Simulation summary

VFeCoGe [F-43m], lattice fixed to that of VFeCoSi by PBEsol -> lowest optical phonon at the zone centre (negative if imaginary) 230.6 cm⁻¹
Mg₃HfZr₂N₆ [C2/m] by MACE-MPA-0 (machine-learned potential) -> shear modulus (Hill average) 112.8 GPa, Young's modulus (Hill average) 275.4 GPa, highest zone-centre vibration of the computed cell 594.3 cm⁻¹, Poisson's ratio (Hill average) 0.221, longitudinal speed of sound in a polycrystal 7.116 km/s, transverse speed of sound in a polycrystal 4.259 km/s
HfNbAsP [P-6m2] by HSE06 -> computed band gap 0.00 eV
LiSrTlCl₆ [P312] by r2SCAN+D4 -> energy of formation -1.78 eV per atom
KIBr2 [P63/mmc] by r²SCAN -> computed smallest direct gap 2.065 eV
Al₂InP₃ [P6₃22], (10-10)-plane biaxial strain: -3.6% by TM -> volume 16.8 Å³ per atom
Li₂ZnGeTe₄ [I-4] by PBEsol (remark: doubtful) -> static permittivity 10.5
LuScIn₂N₄ [P2/m] by r²SCAN -> density 8.343 g/cm³, mean distance to the nearest neighbour 2.306 Å, lattice constant a 5.620 Å, lattice constant b 3.317 Å, lattice constant c 5.741 Å, β of the conventional cell 109.9 °
CaMgGa₃ [I-4m2] by r²SCAN (remark: without LO-TO splitting) -> top optical phonon 265 cm⁻¹
Pd₇Fe [Fm-3m] by MACE-MPA-0 (machine-learned potential) -> energy of formation -0.04 eV per atom
In₂GaN₂As [P3m1] by r²SCAN -> energy of formation 0.06 eV per atom
SnSb₂Te₄ [R-3m] by BEEF-vdW (remark: without LO-TO splitting) -> top optical phonon 156 cm⁻¹ [expt.: highest zone-centre phonon = 160.9 cm⁻¹ (Raman scattering)]
BaLaZr2O5 [P4/mmm], on the lattice of BaLaTi2O5 by vdW-DF2 -> density of states within about 0.2 eV of the Fermi level 0.195 states/eV per atom
TaSi [I4₁md], lattice fixed to that of TaAs by PBEsol -> density of states within about 0.2 eV of the Fermi level 0.868 states/eV per atom, mean Fermi velocity 2.380 10⁵ m/s
NaCaYF₆ [P3] by r²SCAN -> bulk modulus 89 GPa
Zn2PN3 [Cmc21], -1% uniaxial strain along [100] by r²SCAN -> energy relative to the unstrained cell 0.942 meV/atom, uniaxial stress, positive in tension -2.885 GPa